Al2TeSe4 in I4/m by LDA+SOC → mean electron effective mass 0.62 electron masses
CsCl-type PdMn by hybrid DFT (HSE06) (remark: not the ground state) → volume 15.6 Å³ per atom [experiment: volume = 15.63 Å³/atom (diffraction)]
ordered Sc0.5Al0.5N in P4/mmm, at 4.5 GPa by hybrid DFT (HSE06) → volume 9.8 Å³ per atom
GaInZnTe4 in I-4 by DFT (LDA) (remark: doubtful) → mean electron effective mass 0.38 electron masses
InZnY2 in P4/mmm by DFT (PBEsol) → formation energy -0.47 eV per atom
Si2SSe3 in C2, on the lattice of Ge2SSe3 by hybrid DFT (HSE06) → computed smallest direct gap 3.517 eV
hexagonal MgB2 by DFT (PBEsol) → density of states within about 0.2 eV of the Fermi level 0.233 states/eV per atom, mean Fermi velocity 8.424 10⁵ m/s
ZnCd2PbSe4 in Pm, -2.4% biaxial strain in the (001) plane by hybrid DFT (HSE06) → computed band gap 1.59 eV
Al2GaP2Sb in I-4m2 by DFT (PBEsol) → lowest optical phonon at the zone centre (negative if imaginary) 70.44 cm⁻¹
TiPt2S2Se4 in P3m1 by rVV10 (remark: without LO-TO splitting) → highest zone-center phonon frequency 303 cm⁻¹
PbLiCl3 in Pm by optB86b-vdW → mean electron effective mass 0.61 electron masses
TiZr2TaN4 in Pmm2, on the lattice of HfZr2TiN4 by DFT (r2SCAN) → resistivity at 300 K 29.0 μΩ cm
Ba2AsI in R-3m by SG4 → lowest optical phonon at the zone centre (negative if imaginary) 55.70 cm⁻¹
RhSb in P63/mmc by BEEF-vdW (remark: without LO-TO splitting) → highest zone-center phonon frequency 221 cm⁻¹
Zn4RbP3 in R-3m by DFT (r2SCAN) → hole mass (harmonic mean over directions) 0.253 m_e
CuPSe in Pnma by PET-MAD-S 1.6 (machine-learned potential) (remark: metallic, and in good metals electrons carry most of the heat; the lattice part leaves out scattering by electrons, so may be too high) → lowest optical phonon at the zone centre (negative if imaginary) 46.04 cm⁻¹, mean lattice thermal conductivity at 300 K 7.138 W/(m K), mean lattice thermal conductivity at 300 K with a single isotope of each element 7.223 W/(m K)
CaBaC4N4S4 in C2 by DFT (r2SCAN) → mean electron effective mass 1.42 electron masses
ScK2SbTe3S in Pm by DFT (PBEsol) → formation energy -0.96 eV per atom
ZnTe in P6422, +2.25% uniaxial strain along [0001] by Stillinger-Weber (force field) (remark: doubtful: it relaxed to a cell whose proportions differ from the given one's by over 8%) → volume 26.5 Å³ per atom [experiment: unstrained ZnTe (F-43m): volume = 28.08 Å³/atom (diffraction)]
CdSbP in I212121 by hybrid DFT (HSE06) → computed band gap 0.48 eV
MgOBr in C2/m by rVV10 → volume 17.8 Å³ per atom
In2AgZr in P4/mmm by MACE-MPA-0 (machine-learned potential) → formation energy -0.25 eV per atom
MgBaO2 in P4/mmm by r2SCANh → computed band gap 1.45 eV
CaMgAg4 in F-43m by MACE-MPA-0 (machine-learned potential) → longitudinal speed of sound in a polycrystal 3.641 km/s, transverse speed of sound in a polycrystal 1.840 km/s, elastic Debye temperature 221.5 K
CdZn3SeTe3 in R3m, at 4 GPa by DFT (LDA) → computed smallest direct gap 0.859 eV
Ru2MoZr3 in P4/mmm by hybrid DFT (HSE06) → volume 17.5 Å³ per atom
Na3SbS2Se2 in Fmm2 by DFT (r2SCAN) → volume 25.1 Å³ per atom
SrMgPd2Ga in I-4m2 by DFT (PBEsol) → lowest optical phonon at the zone centre (negative if imaginary) 97.67 cm⁻¹, resistivity from phonons at 300 K (in the basal plane) 10.68 μΩ cm, resistivity from phonons at 300 K (along c) 15.83 μΩ cm, electron-phonon coupling constant λ 0.298, electrons' mean free path at 300 K 12.09 nm
CaCP2 in R-3m by DFT (r2SCAN) → formation energy -0.15 eV per atom
TlNaSSe in I212121 by evGW@r2SCAN → computed smallest direct gap 2.306 eV
VLiBeO4 in I-4 by r2SCAN+D3(BJ) (remark: without LO-TO splitting) → highest zone-center phonon frequency 893 cm⁻¹
Hf2CSb in P63/mmc by DFT (PBEsol) → lowest optical phonon at the zone centre (negative if imaginary) 59.12 cm⁻¹, resistivity from phonons at 300 K (in the basal plane) 16.11 μΩ cm, resistivity from phonons at 300 K (along c) 28.80 μΩ cm, electron-phonon coupling constant λ 0.462, electrons' mean free path at 300 K 6.811 nm